{"formula": "LaScNb2O8", "sg": "I-4", "xc": "RPBE", "remark": "doubtful", "hole mass (harmonic mean over directions) [m_e]": 1.821}
{"formula": "W3S5Se", "sg": "Cm", "case": "(001) biaxial strain, ε = +3%", "xc": "PBE+D3(BJ)", "lattice constant a [Å]": 5.667, "lattice constant b [Å]": 9.816, "lattice constant c [Å]": 6.315, "density [g/cm³]": 7.830, "mean distance to the nearest neighbour [Å]": 2.441, "shortest distance from S to its first shell of neighbours [Å]": 2.425}
{"formula": "cadmium selenide", "sg": "P-6m2", "xc": "PBE+D3(BJ)", "volume [Å³ per atom]": 23.4, "experimental value": "CdSe (P63mc): volume = 28.05 Å³/atom (diffraction)"}
{"formula": "MgZnO2", "sg": "P3m1", "case": "(0001)-plane biaxial strain: +3%, cell clamped out of plane", "xc": "HSE06", "remark": "doubtful: it includes the strain energy of another functional's geometry", "energy relative to the unstrained cell [meV/atom]": 38.24}
{"formula": "Al3TaO7", "sg": "C2221", "xc": "PBEsol", "mean electron effective mass [electron masses]": 0.76}
{"formula": "PbSiN2", "sg": "R3m", "xc": "PBE+D3(BJ)", "static dielectric constant": 12.5}
{"formula": "SnSSe", "case": "sheet", "xc": "SCAN", "remark": "doubtful: it includes the strain energy of another functional's geometry", "formation energy [eV per atom]": -0.39}
{"formula": "pyrite-type palladium diantimonide", "xc": "optB88-vdW", "density of states within about 0.4 eV of the Fermi level [states/eV per atom]": 0.386}